DFT results

Crystal & Space group & System & experiment & Functional & Remark & Calculated band gap [eV] \\
\hline
open-framework Si (Si24) & Cmcm & uniaxial strain ∥ [001]: +1.6%, transverse dimensions constant & unstrained Si (Cmcm): band gap 1.29 eV (powder, optical absorption edge) & DFT-r2SCAN & - & 0.72 \\
TlBiCl6 & R-3m & - & - & HSEsol & - & 1.76 \\
C8 Mo1 Nb4 Si3 & P3m1 & -0.8% (0001) biaxial strain & - & DFT-HSE06 & - & 0.00 \\
Ag8 Fe1 & I4/mmm & - & - & HSE12 & not the ground state & 0.00 \\
Co2 Pt1 & Fd$\bar{3}$m & parallel spin configuration & - & PBEsol+SOC & - & 0.00 \\
SrFe2Se6 & P-31m & at 0.5 GPa & - & DFT-HSE06 & - & 0.00 \\
Mo1 Se4 Te2 W2 & P3m1 & +1.5% (0001) biaxial strain & - & r²SCAN+D3(BJ) & - & 0.73 \\
C$_{12}$H$_{14}$Cl$_4$N$_4$O$_2$Pt & P$\bar{1}$ & P = 4.5 GPa & - & HSE06+D3(BJ) & - & 2.72 \\
C2 Sr1 & P$\bar{1}$ & initial space group P$\bar{1}$, form 1 & - & GW (G₀W₀@PBE) & - & 3.63 \\
Pt2 Rh1 Ru5 & P3m1 & uniaxial strain ∥ [11$\bar{2}$0]: +2.25%, transverse dimensions constant & - & optB88-vdW & - & 0.00 \\
ZnSiO3 & Amm2 & - & - & DFT-PBEsol & - & 2.84 \\
Mn2Co4AlGe & P4/mmm & +1.5% uniaxial strain along [001] & - & MVS & - & 0.00 \\
Mg1 S1 & Cmcm & - & - & r²SCAN+rVV10 & - & 3.43 \\
As1 Cl5 & P6$_3$/mmc & - & - & DFT-r2SCAN & - & 1.70 \\
C4 F6 & R$\bar{3}$m & +1% (0001) biaxial strain & - & rVV10 & - & 5.84 \\
GaAs & P63/mmc & - & GaAs (phase not stated): band gap 1.43 eV (low-temperature grown) & DFT-HSE06 & - & 0.00 \\